Computed values

Formula & Symmetry & Case & Theory & Remark & Result & expt. \\
\hline
cadmium chloride CdCl2 & #166 & - & PBE+D3(BJ) & - & unit cell dimension a 3.858 Å; c lattice constant 17.46 Å; density 4.057 g/cc; mean distance to the closest neighbouring atom 2.655 Å; minimum distance from Cd to any other atom 2.655 Å & a = 3.86, c = 17.5 Å (C19), density = 4.05 g/cm³ (298 K) \\
CuAu-ordered GaAlAs2 & P-4m2 & - & PET-OMat-S (machine-learned potential) & - & lowest q = 0 optical phonon frequency ν_opt (minus sign if imaginary) 84.23 1/cm & - \\
tin platinum selenide SnPtSe4 & - & ultrathin sheet & SCAN & doubtful & electron effective mass m* 0.71 m0 & - \\
strontium titanium tin oxide Sr2TiSnO6 & #87 & uniaxially strained by +0.8% along [100] & MACE-MPA-0 (machine-learned potential) & without LO-TO splitting & highest-frequency Γ mode without LO–TO splitting 740 1/cm & - \\
BaMgZrTiO6 & #216 & - & DFT (PBEsol) & - & electron effective mass m* 0.35 m0 & - \\
nickel germanide NiGe & #59 & - & RPBE & - & calculated VBM–CBM gap 0.0 eV & - \\
ordered Ga0.5Al1.5O3 & #146 & - & DFT (PBE) & - & calculated min. direct gap 4.609 eV & Ga0.5Al1.5O3 (alloy, R-3c): band gap = 7.88 eV (film, XPS energy-loss onset) \\
tin lead germanide SnPbGe2 & #25 & uniaxially strained by -1.6% along [001] & DFT (PBE) & - & average volume per atom 31 Å³/atom & - \\
potassium lithium gold sulfide KLiAu2S2 & #38 & - & PET-MAD-S 1.6+D3(BJ) (machine-learned potential) & - & lowest q = 0 optical phonon frequency ν_opt (minus sign if imaginary) -155.7 1/cm & - \\
Zr2CN & #123 & uniaxially strained by -1.5% along [001] & MACE-MPA-0 (machine-learned potential) & - & total energy per atom referenced to zero strain 4.391 meV/atom; uniaxial stress (tension positive) -7.569 GPa & - \\
zinc tin oxide ZnSn3O4 & #99 & - & revPBE & - & calculated VBM–CBM gap 1.2 eV & - \\
thortveitite-type Y2Si2O7 & - & +1.6% (100) biaxial strain & DFT (PBE) & - & longest center-to-vertex distance in the Y coordination polyhedron 2.342 Å; strain component in the direction normal to (100) -1.320 % & - \\
AlVSe4 & I-4 & - & DFT (PBEsol) & - & unit cell dimension a 5.459 Å; c lattice constant 10.13 Å; density 4.330 g/cc; mean distance to the closest neighbouring atom 2.301 Å & - \\
In6TeSSe4 & #8 & -3.6% biaxial strain in (001), no Poisson relaxation & SevenNet-l3i5+D3(BJ) (machine-learned potential) & - & total energy per atom referenced to zero strain 22.74 meV/atom; avg. in-plane stress (+ = tension) -4.002 GPa & - \\
In5AlP4As2 & #156 & -3% biaxial strain in (0001), no Poisson relaxation & DFT-LDA & - & calculated min. direct gap 0.525 eV & - \\
molybdenum oxide MoO3 & - & ultrathin sheet, uniaxial strain εyy = -1%, y in-plane and ⊥ shortest lattice vector & DFT (PBE) & - & calculated min. direct gap 2.590 eV & - \\
lead zinc selenide PbZnSe2 & #156 & - & DFT (PBEsol) & - & average volume per atom 29 Å³/atom & - \\
ordered GaAs0.8Sb0.2 & #44 & +1% (010) biaxial strain & GFN1-xTB (tight binding) & - & total energy per atom referenced to zero strain 1.670 meV/atom; avg. in-plane stress (+ = tension) 1.058 GPa & - \\
nickel zinc iron oxide NiZn3Fe8O16 & #25 & - & r2SCAN meta-GGA & - & net spin moment 0.1 Bohr magnetons per atom & - \\
Sn2CGe & R3m & - & r2SCAN meta-GGA & doubtful: it includes the strain energy of another functional's geometry & ΔHf 0.4 eV per atom & - \\
AgNi2SbO4 & #129 & - & PBE+U & - & net spin moment 0.5 Bohr magnetons per atom & - \\
2H-MoTe2 & #194 & - & DFT-LDA & - & calculated VBM–CBM gap 0.8 eV & band gap = 1.0 eV (indirect, bulk) \\
AuAg2In2 intermetallic & #41 & - & r2SCAN meta-GGA & - & DOS near EF (about ±0.2 eV) 0.362 states/eV per atom & - \\
W3MoS6Se2 & Imm2 & +2% biaxial strain in the (010) plane & GFN1-xTB (tight binding) & - & hole effective mass (harmonic mean over directions) 0.815 m0; total energy per atom referenced to zero strain 9.086 meV/atom; avg. in-plane stress (+ = tension) 4.021 GPa & - \\
iron lutetium silicide Fe2LuSi2 & #139 & - & rev-vdW-DF2 & - & average volume per atom 14 Å³/atom & - \\
vanadium ruthenium nitride VRuN & #119 & - & MACE-MPA-0 (machine-learned potential) & without LO-TO splitting & highest-frequency Γ mode without LO–TO splitting 541 1/cm & - \\
ordered AlSe0.5S0.5 & - & ultrathin sheet, at the lattice parameters of Ga2SeS & WC & doubtful & E_vac − E_VBM 6.0 eV & - \\
MgSiN2 & P3m1 & - & GW (G0W0@LDA) & - & calculated VBM–CBM gap 2.9 eV & MgSiN2 (wurtzite-type superstructure, orthorhombic, Pna21): band gap = 5.6 eV (powder, X-ray absorption and emission spectroscopy) \\
Ti12In2TlSn intermetallic & #187 & - & DFT (PBE) & doubtful: the average over energy may be far from the value at the Fermi level itself, and can even change the other way & DOS near EF (about ±0.4 eV) 1.183 states/eV per atom & - \\
NiFe & Pm-3m & - & r2SCAN+rVV10 & - & DOS near EF (about ±0.2 eV) 1.249 states/eV per atom; average Fermi velocity 3.247 10⁵ m/s; spin polarization around the Fermi energy -78.41 %; maximum spin magnetic moment on a single atom 3.048 Bohr magnetons & Fe0.5Ni0.5 (alloy, Fm-3m): ordered moment = 2.6 μB (for Fe, neutron diffraction and magnetometry) \\
hafnium niobium oxide Hf3Nb2O10 & #139 & -1.2% (001) biaxial strain & DFT (PBEsol) & - & average volume per atom 10 Å³/atom & - \\
AuCu3Sn4 intermetallic & #164 & - & PBEsol+D3(BJ) & - & DOS near EF (about ±0.2 eV) 0.351 states/eV per atom & - \\